Computed values

## BaSi [Cmcm]
DFT (PBEsol) results
average volume per atom: 30.0 Å³/atom
measured: volume 30.97 Å³/atom (diffraction)

## ordered Hf0.5Ti0.5B [P4/mmm, #123]
DFT (PBEsol) results
calculated bandgap: 0.00 eV

## CdTe, under uniaxial strain of -1% in the [111] direction
PBE0 results
calculated bandgap: 2.11 eV
measured: CdTe (F-43m): band gap 1.4 eV (p-type electrode)

## antiperovskite Ca3NSb, under uniaxial strain of -0.8% in the [001] direction
DFT-LDA results
calculated direct gap E_g,dir: 0.171 eV